{"formula": "PF3", "sg": "#173", "case": "1 GPa", "xc": "rev-vdW-DF2", "remark": "doubtful", "CBM effective mass [m₀]": 2.06}
{"formula": "Al3Cu2Ce", "sg": "#191", "xc": "LDA", "total magnetic moment per atom [Bohr magnetons per atom]": 0.06}
{"formula": "C22F14", "sg": "#14", "case": "-3% biaxial strain parallel to (010)", "xc": "r2SCAN+D3(BJ)", "volume per atom [Å3/atom]": 10.5, "measured": "unstrained C22F14 (P21/c): volume = 11.07 Å³/atom (173 K, diffraction)"}
{"formula": "FeRuSrO6", "sg": "#149", "xc": "r2SCAN", "total magnetic moment per atom [Bohr magnetons per atom]": 0.67}
{"formula": "CdBeGe2P4", "sg": "#82", "xc": "HSE06", "calculated minimum direct energy gap [eV]": 2.043}
{"formula": "ScLuGe2O7", "sg": "#5", "xc": "r2SCAN", "calculated density [g cm⁻³]": 5.536, "⟨d_NN⟩ [Å]": 1.824, "lattice parameter a [Å]": 6.749, "b [Å]": 8.828, "unit-cell parameter c [Å]": 4.911, "conventional-cell β [degrees]": 101.9}
{"formula": "CoFeSi", "sg": "#194", "xc": "TPSS", "total magnetic moment per atom [Bohr magnetons per atom]": 0.79}
{"formula": "HfTeHI", "sg": "#160", "xc": "SOGGA11", "calculated minimum direct energy gap [eV]": 2.188}
{"formula": "La4Cu4O4SSe3", "sg": "P4mm", "case": "-0.8% uniaxial strain along [110]", "xc": "PBEsol", "CBM effective mass [m₀]": 0.57}
{"formula": "rock-salt InSb", "case": "1 GPa", "xc": "PBEsol", "volume per atom [Å3/atom]": 27.1, "measured": "InSb (F-43m) at ambient pressure: volume = 33.98 Å³/atom (diffraction)"}
{"formula": "Au3AsSe3", "sg": "#161", "xc": "SevenNet-l3i5 (machine-learned potential)", "polycrystalline shear modulus in the Voigt-Reuss-Hill approximation [GPa]": 9.72, "polycrystalline Young's modulus (Hill) [GPa]": 25.97, "elastic tensor component C11 [GPa]": 39.02, "elastic tensor component C12 [GPa]": 19.67, "elastic tensor component C13 [GPa]": 21.08, "elastic tensor component C33 [GPa]": 35.27}
{"formula": "Pb2SeS", "sg": "#115", "xc": "SevenNet-0 (machine-learned potential)", "remark": "without LO-TO splitting", "highest Γ-point phonon frequency [cm-1]": 175}